Q: What does HSE06+D3(BJ) give for FeOCl-type ZrNCl?
A: The computed band gap Eg is 2.92 eV.
In experiments on ZrNCl (R-3m), the band gap is 2.5 eV.

Task: estimate the HSE06 result for BaMgPF(101) (P4/nmm, #129) (7.8-Å-thick slab).
Answer: computed band gap Eg 2.12 eV

Q: What does HSE06 give for Mg2YAs2(11-20) (P-3m1, #164) (10.7-Å-thick slab)?
A: The computed band gap Eg is 0.00 eV.

Task: estimate the PBEsol result for a neutral As vacancy (8-fold site) in BaSrZnAs2 (Cmc21) (30-atom cell, from the pure elements).
Answer: formation energy E_f 3.06 eV

Q: What does LDA give for Ag3AsS4(100) (I-42m, #121) (11.3-Å-thick slab) (remark: doubtful: it includes the strain energy of another functional's geometry)?
A: The surface energy σ is 0.51 J m⁻².

Task: estimate the PBEsol result for a Sr atom occupying an In lattice site in blue gold (AuIn2) (1-in-16 replacement).
Answer: DOS within ~0.4 eV of EF 0.342 states/eV per atom

Q: What does HSEsol give for La8P4SeS2 (C2/m, #12)?
A: The volume is 27.8 A^3/atom.

Q: What does mBEEF give for a neutral Ba vacancy (site 1 of 2) in Ba4MnTaO8 (Cmmm) (28-atom cell)?
A: The computed widest band gap in the vicinity of the Fermi level is 0.965 eV and the computed energy separation between the highest filled and lowest empty states is 0.965 eV.

Task: estimate the TM result for In3AlN2P2 (Cm, #8).
Answer: DOS within ~0.4 eV of EF 0.070 states/eV per atom

Q: What does r²SCAN+SOC give for Nb6PtGe (Pm-3, #200)?
A: The DOS within ~0.4 eV of EF is 1.145 states/eV per atom.

Task: estimate the HISS result for a neutral Ca vacancy (next to 6 Ca and 6 Sr) in Sr2Ca4La (P3m1) (28-atom cell).
Answer: DOS within ~0.4 eV of EF 1.085 states/eV per atom

Q: What does rVV10 give for a Te atom occupying a Zr lattice site in ZrSe3 (P21/m, #11) (1-in-8 replacement)?
A: The substitutional energy is 4.93 eV.

Task: estimate the MS-B86bl result for a Ge atom occupying a Mo lattice site in La2MoO6 (I41/acd, #142) (1-in-4 replacement).
Answer: total magnetic moment per cell 2 μ_B and largest atomic spin magnetic moment 0.344 μ_B

Q: What does r2SCAN give for neutral Ru on the Cu site (site 1 of 3) in RuCu3Al8 (C222, #21) (36-atom host supercell)?
A: The DOS within ~0.4 eV of EF is 0.369 states/eV per atom.

Q: What does r2SCAN give for Ni substituting for Pd (4-fold site) in ZrPd6Si4 (P-6m2) (1 in 18)?
A: The cell parameter a is 7.088 Å, the lattice constant c is 3.730 Å, the doped-site bond distance d_avg, averaged over the 4 nearest neighbours is 2.352 Å and the ΔV/V (per-atom volumes) is -0.984 %.

Task: estimate the HSE06 result for Co3NiS8 (C2/m, #12).
Answer: DOS within ~0.4 eV of EF 0.350 states/eV per atom